Calculated properties

As measured, Ni (Fm-3m) has a volume of 10.94 Å³/atom (diffraction). Calculations on nickel (Ni) (space group Fm-3m) with CHGNet 0.3.0 (machine-learned potential) yield an atomic volume of 10.8 Å^3/atom.

Calculations on Zr3RuZn2 (space group I4/mmm) (I4/mmm order with 67% unlike pairs) with r²SCAN+SOC yield a D(E) averaged from about 0.4 eV below to about 0.4 eV above EF of 0.560 states/eV per atom.

With r²SCAN, we obtain for ordered Mg0.5Hg0.25Zn0.25S (space group R3m) (R3m order with 10% unlike pairs) an atomic volume of 22.7 Å^3/atom.

Calculations on C22F14 (space group C2/m) (at 8 GPa) with PET-OMAD-S+D3(BJ) (machine-learned potential) (remark: without LO-TO splitting) yield a highest optical phonon frequency at Γ of 2293 cm^-1.

With GGA-PBEsol, we obtain for Zr5CdPb3 (space group P6_3/mcm) (+0.5% biaxial strain in the (0001) plane) an atomic volume of 22.1 Å^3/atom.

With GGA-PBEsol, we obtain for MnPt4Ni4 (space group I4/mmm) an E_f of -0.11 eV per atom.

Calculations on Ta3W4 (space group R3m) with DFT-LDA yield a D(E) averaged from about 0.2 eV below to about 0.2 eV above EF of 0.563 states/eV per atom.

Calculations on K2ScH5 (space group P4/mmm) with AK13 (remark: doubtful) yield a harmonic mean of the directional hole effective masses of 5.174 m_e.

Calculations on CoPdSi2 (space group Pmc2_1) with MACE-MPA-0 (machine-learned potential) yield an atomic volume of 13.1 Å^3/atom.

With r²SCAN+D3(BJ), we obtain for SiCl2F3At (space group Cmce) (at 0.5 GPa) a me* of 1.32 m_e.

With BEEF-vdW, we obtain for Hf6VSb2 (space group P-62m) (at 6 GPa) a computed energy gap of 0.00 eV.

With PBE+U, we obtain for NiZn3Mn8O16 (space group P-4m2) an atomic volume of 11.2 Å^3/atom.

With GGA-PBEsol, we obtain for V2MoC2 (space group Cmc21) a D(E) averaged from about 0.2 eV below to about 0.2 eV above EF of 0.568 states/eV per atom.

With r²SCAN-L, we obtain for Ta5Al (space group Cmmm) (remark: doubtful: it includes the strain energy of another functional's geometry) an E_f of -0.07 eV per atom.

With SevenNet-l3i5 (machine-learned potential), we obtain for C12Br8N4S2 (space group C2/m) (remark: doubtful: it includes the strain energy of another functional's geometry) an E_f of 0.33 eV per atom.

With DFT-LDA, we obtain for LiVSe2 (space group R3m) (-0.75% biaxial strain in the (0001) plane) a harmonic mean of the directional hole effective masses of 1.298 m_e, a strain energy per atom of 1.144 meV per atom and an avg. in-plane stress (+ = tension) of -1.450 GPa.

Calculations on HfVSeTe3 (space group Pm) with EV93 yield a D(E) averaged from about 0.2 eV below to about 0.2 eV above EF of 0.421 states/eV per atom, a spin polarization near EF of 59.04 % and a highest spin moment of any atom of 1.567 μ_B.

With GGA-PBEsol, we obtain for SrZn2O3 (space group Immm) an E_f of -1.91 eV per atom.

With GGA-PBEsol, we obtain for UIrGa5 (space group P4/mmm) (remark: without LO-TO splitting) a highest optical phonon frequency at Γ of 248 cm^-1.

Calculations on Nb5MoC3N3 (space group P3m1) with PET-OMat-S (machine-learned potential) yield an elastic modulus C44 of 141.8 GPa, a ν (Hill average) of 0.260, an aggregate compressional wave velocity VP of 8.147 km/s, an aggregate shear-wave velocity VS of 4.639 km/s and a Debye temperature (elastic) of 685.5 K.

With PET-OMat-S (machine-learned potential), we obtain for K2CdGeSe3S (space group Cmc2_1) an arithmetic mean of the Voigt and Reuss shear moduli of 10.22 GPa, an E_VRH of 26.27 GPa, a highest zone-center phonon frequency of the computed cell of 343.1 cm^-1, a total-energy difference E − E(ordered Cm) of -0.785 meV per atom, a ν (Hill average) of 0.284 and an aggregate compressional wave velocity VP of 2.950 km/s.

Calculations on ordered Hf0.5Ti0.5Ni2Si2 (space group Cmmm) with MACE-MPA-0 (machine-learned potential) yield an E_f of -0.73 eV per atom.

With GGA-PBEsol, we obtain for Ca2ZrO4 (space group I4/mmm) an atomic volume of 14.2 Å^3/atom.

Calculations on HgBeS2 (space group R3m) with GGA-PBEsol yield a density of 5.896 g/cm³, a nearest-neighbor distance averaged over all atoms of 2.193 Å, a unit cell dimension a of 3.732 Å, a unit-cell parameter c of 19.18 Å and a mean Be-site bond distance (CN = 4) of 2.188 Å.